formula & space group & system & method & remark & result & experiment \\
\hline
Ca$_{2}$MgIn$_{6}$ & - & (10-10)-oriented film, thickness ≈ 11 Å, indices referred to the ordered cell & DFT-HSE06 & - & D(E) averaged from about 0.2 eV below to about 0.2 eV above E$_{F}$ 0.319 states/eV per atom & - \\
MoAl$_{4}$ & I4/m & (110) surface, 9.3-Å-thick slab & HISS & - & D(E) averaged from about 0.2 eV below to about 0.2 eV above E$_{F}$ 0.439 states/eV per atom & - \\
Ti$_{2}$WGe$_{2}$ & P4/mbm & (101) surface, 12.3-Å-thick slab & DFT-HSE06 & - & D(E) averaged from about 0.2 eV below to about 0.2 eV above E$_{F}$ 0.376 states/eV per atom & - \\
NbRh$_{5}$ & Cmmm & (100) surface, 3.8-Å-thick slab & DFT-r2SCAN & - & D(E) averaged from about 0.2 eV below to about 0.2 eV above E$_{F}$ 1.726 states/eV per atom & - \\
Cr$_{2}$Rh$_{3}$ & I4/mmm & (001) surface, 9.1-Å-thick slab & DFT-r2SCAN & - & D(E) averaged from about 0.2 eV below to about 0.2 eV above E$_{F}$ 1.139 states/eV per atom & - \\
TiNi2Al5 & I4/mmm & - & DFT-PBEsol & - & D(E) averaged from about 0.2 eV below to about 0.2 eV above E$_{F}$ 0.312 states/eV per atom; VRH shear modulus G 89.79 GPa; Hill Young's modulus E$_{H}$ 219.7 GPa; C$_{11}$ 246.4 GPa; C$_{12}$ 58.40 GPa; C$_{13}$ 89.47 GPa & - \\
TaNb2W2Mo & - & (100) film, about 10 Å thick (on the ordered crystal's own axes), with Co for the outermost Mo & DFT-HSE06 & - & D(E) averaged from about 0.2 eV below to about 0.2 eV above E$_{F}$ 0.620 states/eV per atom; spin polarization around the Fermi energy -0.53 %; largest atomic spin magnetic moment 1.903 μ_B & - \\
Sr$_{2}$Ga$_{2}$Ge & C2/m & (010) surface, 8.4-Å-thick slab & HISS & - & D(E) averaged from about 0.2 eV below to about 0.2 eV above E$_{F}$ 0.433 states/eV per atom & - \\
plutonium monoantimonide (PuSb) & Fm-3m & - & HSE12 & - & D(E) averaged from about 0.2 eV below to about 0.2 eV above E$_{F}$ 1.115 states/eV per atom; spin polarization around the Fermi energy 86.78 %; largest atomic spin magnetic moment 5.026 μ_B & ordered moment = 0.75 μB (for Pu, at a low temperature, by neutron diffraction, on a single crystal) \\
U$_{2}$Co$_{3}$Si & P6$_{3}$/mmc & (10-10) surface, 13.1-Å-thick slab & DFT-PBEsol & - & D(E) averaged from about 0.2 eV below to about 0.2 eV above E$_{F}$ 1.660 states/eV per atom; spin polarization around the Fermi energy 10.19 %; largest atomic spin magnetic moment 1.269 μ_B & - \\
Ta$_{5}$Ru$_{3}$ & P4/mmm & (110) surface, 9.0-Å-thick slab & DFT-PBEsol & - & D(E) averaged from about 0.2 eV below to about 0.2 eV above E$_{F}$ 0.912 states/eV per atom & - \\
LaPdCd & P-62m & (10-10) surface, 6.6-Å-thick slab & vdW-DF-cx & - & D(E) averaged from about 0.2 eV below to about 0.2 eV above E$_{F}$ 0.869 states/eV per atom & - \\
TaSn$_{2}$S$_{4}$Se$_{2}$ & C2/m & 2D sheet, 1-layer & HSE06+D3(BJ) & - & D(E) averaged from about 0.2 eV below to about 0.2 eV above E$_{F}$ 0.151 states/eV per atom & - \\
La$_{3}$Bi$_{2}$Se & - & (10-10)-oriented film, film thickness ~12 Å, plane indexed on the ordered lattice, Sb replacing the outermost Bi atoms & DFT-HSE06 & - & D(E) averaged from about 0.2 eV below to about 0.2 eV above E$_{F}$ 0.432 states/eV per atom & - \\
ScNi$_{5}$Al$_{4}$ & P4/mmm & (110) surface, 8.2-Å-thick slab & DFT-r2SCAN & - & D(E) averaged from about 0.2 eV below to about 0.2 eV above E$_{F}$ 0.510 states/eV per atom & - \\
Rh$_{2}$Sn & Pnma & (001) surface, 16.0-Å-thick slab & SOGGA & - & D(E) averaged from about 0.2 eV below to about 0.2 eV above E$_{F}$ 0.899 states/eV per atom & - \\
L12 TiIr$_{3}$ & - & (111) surface, 4.4-Å-thick slab & DFT-r2SCAN & doubtful & D(E) averaged from about 0.2 eV below to about 0.2 eV above E$_{F}$ 0.655 states/eV per atom & - \\
Pd$_{2}$AuZn & Fm-3m & (110) surface, 8.8-Å-thick slab & DFT-r2SCAN & - & D(E) averaged from about 0.2 eV below to about 0.2 eV above E$_{F}$ 0.241 states/eV per atom & - \\
Sc$_{2}$Co$_{2}$Si & Immm & - & DFT-HSE06 & - & D(E) averaged from about 0.2 eV below to about 0.2 eV above E$_{F}$ 0.606 states/eV per atom & - \\
CoRe2O8 & P-3m1 & sheet, 2 layers & r2SCAN+rVV10 & - & D(E) averaged from about 0.2 eV below to about 0.2 eV above E$_{F}$ 0.262 states/eV per atom; spin polarization around the Fermi energy -100 %; largest atomic spin magnetic moment 2.706 μ_B & - \\
Sc$_{6}$Sn$_{2}$Si & P-62m & (10-10) surface, 19.9-Å-thick slab & SOGGA & - & D(E) averaged from about 0.2 eV below to about 0.2 eV above E$_{F}$ 1.525 states/eV per atom & - \\
Nb$_{2}$W$_{5}$ & R-3m & (0001) surface, 12.9-Å-thick slab & DFT-HSE06 & - & D(E) averaged from about 0.2 eV below to about 0.2 eV above E$_{F}$ 0.526 states/eV per atom & - \\
AgZnGa & - & (11-20)-oriented film, about 9 Å thick, with gold in place of the outermost silver & DFT-HSE06 & doubtful & D(E) averaged from about 0.2 eV below to about 0.2 eV above E$_{F}$ 0.236 states/eV per atom & - \\
Y$_{6}$GaSb$_{2}$ & P-62m & - & DFT-r2SCAN & - & D(E) averaged from about 0.2 eV below to about 0.2 eV above E$_{F}$ 1.395 states/eV per atom & - \\